Computed values

| Compound | Space group | Case | Theory | Remark | Result | experiment |
|---|---|---|---|---|---|---|
| Fe7Sn | I4/mmm | - | SCAN+rVV10 | doubtful: it includes the strain energy of another functional's geometry | energy of formation 0.00 eV per atom | - |
| PtC2O4 | P21/c | - | GW (G₀W₀@HSE06) | - | calculated smallest direct gap 4.242 eV; median energy of the optical transitions 10.88 eV | - |
| Mg6Rh2Pt | P-3m1 | - | SOGGA11 | - | energy of formation -0.46 eV per atom | - |
| C₅H₁₃Cl₃N₂Zn | P2₁ | - | PET-MAD-S 1.6+D3(BJ) (machine-learned potential) | - | volume 10.8 Å³ per atom | volume 11.21 Å³/atom (293 K, diffraction) |
| BeZn5S4Te2 | R3 | - | HSE06 | - | calculated smallest direct gap 2.214 eV; median energy of the optical transitions 6.681 eV | - |
| PbGe₃Te₄ | Pm | - | G0W0+BSE | doubtful: the cells may differ in a second way, such as a distortion that only some of them made, so their differences needn't come from the stated change | median energy of the optical transitions 2.043 eV | - |
| Hf₃ZrSb₂As₂ | P-3m1 | - | r2SCAN | - | calculated band gap 0.00 eV | - |
| SbNO | I2₁2₁2₁ | - | HSE06 | - | volume 20.5 Å³ per atom | - |
| Sr3Sc2TiO9 | P-3m1 | - | PBEsol | - | energy of formation -2.98 eV per atom | - |
| Ti₃VC₂P₂ | P-6m2 | ordered P-6m2 structure with 15% unlike-atom pairs | PET-OMat-S (machine-learned potential) | - | energy relative to the P3m1 order 2.768 meV/atom | - |
| TiAl3-type Pd3In | I4/mmm | - | HSE12s | - | calculated band gap 0.00 eV | - |
| Pd₂Au₃CuIn₃ | P-62m | at 5 gigapascals | PBEsol | - | density of states within about 0.2 eV of the Fermi level 0.303 states/eV per atom | - |